Calculated properties

In experiments on FeTe (P4/nmm), the work function is 4.43 eV (film, 10 layers, (001) face, UPS). A sheet of tetragonal FeTe [P4/nmm] (4 layers) was studied in PBE+D3(BJ), where its work function φ equals 4.29 eV.